In experiments on UCu2Si2 (I4/mmm), the ordered moment is 2 μB (for U, neutron powder diffraction). Within AM05+SOC, UCu2Si2 [I4/mmm] is found to have a density of states within about 0.4 eV of the Fermi energy of 1.258 states/eV per atom, a largest on-site spin moment of 1.634 Bohr magnetons and a largest magnitude of the atomic orbital moment μL of 2.373 Bohr magnetons.
Within r²SCAN, the molybdenum zirconium nitride MoZr5N5 [C2/m] (lattice parameters set to HfZr5N5 values) is found to have a density of states within about 0.4 eV of the Fermi energy of 0.504 states/eV per atom.
Experiment gives YB6 (Pm-3m) a Young's modulus of 383 GPa. Within PBEsol, yttrium hexaboride [Pm-3m] is found to have a density of states within about 0.4 eV of the Fermi energy of 0.124 states/eV per atom, a polycrystalline shear modulus in the Voigt-Reuss-Hill approximation of 82.83 GPa, an E_VRH of 215.1 GPa, a Hill-averaged Poisson ratio of 0.298, a vL (polycrystal) of 8.739 km s⁻¹ and an isotropic aggregate VS of 4.686 km s⁻¹.
Re3WTe2S2Se4 [Pm] was studied in M11-L, where its density of states within about 0.4 eV of the Fermi energy equals 0.245 states/eV per atom.
Mn6S4SeTe [Cm] (uniaxial strain ε = +1% along [001]) was studied in PBEsol (remark: not the ground state), where its density of states within about 0.4 eV of the Fermi energy equals 0.624 states/eV per atom, its spin polarization around the Fermi energy equals -21.89 %, its largest on-site spin moment equals 4.192 Bohr magnetons, its total energy per atom referenced to zero strain equals 0.240 meV atom⁻¹ and its tension-positive uniaxial stress equals 0.389 GPa.
Within mBEEF, the Ti-Cr-Mn compound Ti5CrMn6 [Immm] (at 7.5 GPa) is found to have a density of states within about 0.4 eV of the Fermi energy of 0.914 states/eV per atom.
Within r2SCAN+SOC, the Ti-Nb compound TiNb11 [Cmmm] (uniaxial strain ε = -3% along [100]) is found to have a density of states within about 0.4 eV of the Fermi energy of 1.380 states/eV per atom.
Within optB88-vdW, the Hf-Pb compound HfPb [Cmcm] is found to have a density of states within about 0.4 eV of the Fermi energy of 0.592 states/eV per atom and a maximum phonon frequency at Γ (simulation cell) of 143.3 cm-1.